MgSiAs$_{2}$O$_{8}$ in Amm2 by HSE06@PBE => computed minimum direct energy gap 4.286 eV
LiScCl$_{4}$, 2D sheet by PBE => computed minimum direct energy gap 3.123 eV
BaTiO3 in Amm2 by GW (G0W0@PBEsol) => computed minimum direct energy gap 4.572 eV; vs measured: BaTiO3 (P4mm): smallest direct gap = 3.05 eV (298 K, optical absorption)
Cs2CdSe2O6 in R-3m, on the lattice of Rb2CdSe2O6 by HSE06@PBE => computed minimum direct energy gap 5.815 eV
tetragonal CaWO$_{4}$, -2% (001) biaxial strain by HSE06@PBE => computed minimum direct energy gap 5.839 eV
ZrSe$_{2}$ in P-3m1 by HSE06 (remark: doubtful: the step to a band edge, which was taken from another method's bands, may not hold here) => computed minimum direct energy gap 1.684 eV; vs measured: smallest direct gap = 1.61 eV
NaLiNb$_{2}$Se$_{6}$ in R3 by HSE03 => computed minimum direct energy gap 1.046 eV
Ge by LDA => computed minimum direct energy gap 0.306 eV
VNbO$_{5}$ in Pm, +1.6% (001) biaxial strain by GW (G0W0@PBEsol) => computed minimum direct energy gap 2.654 eV
Hf$_{3}$S$_{4}$Se$_{2}$, 2D sheet, both in-plane lattice constants changed by +0.75% by HSE06@PBE => computed minimum direct energy gap 2.122 eV
kyanite (Al$_{2}$SiO$_{5}$), pressure: 1.5 GPa by LDA => computed minimum direct energy gap 5.911 eV; vs measured: Al2SiO5 (kyanite, P-1) at ambient pressure: band gap = 9.4 eV (300 K, normal-incidence specular reflectance)
SnGeO$_{4}$ in P2$_{1}$/c, +0.5% (001) biaxial strain by revPBE+D3 => computed minimum direct energy gap 0.543 eV